formula & space group & system & measured & functional & calculated band gap [eV] \\
\hline
ordered Mg$_{0.5}$Cd$_{0.25}$Zn$_{0.25}$Te & Cm, No. 8 & -0.75% uniaxial strain along [010] & - & TASK & 2.80 \\
Au2ZnGeS4 & I-42m & at the lattice parameters of Ag2ZnGeS4 & - & r²SCAN-L & 0.00 \\
Si$_3$H$_{12}$GaN & R3m, No. 160 & - & - & vdW-DF2 & 4.55 \\
V$_2$MoTe$_6$ & C2/m, No. 12 & -1.5% uniaxial strain along [010] & - & HISS & 0.00 \\
MgMoO$_4$ & C2/c, No. 15 & - & MgMoO4 (C2/m): optical gap 4.97 eV (the energy at which the edge's Urbach tails converge, from 100 to 500 K, by optical absorption, on a single crystal) & DFT-LDA & 2.66 \\
Heusler ScPd2In & Fm-3m & - & - & HSE06 hybrid DFT & 0.00 \\
PbTiO$_3$ & Imma, No. 74 & - & - & HSE06 hybrid DFT & 2.70 \\
HfNiBi & F-43m, No. 216 & -3% biaxial strain in the (110) plane & - & HSE06 hybrid DFT & 0.00 \\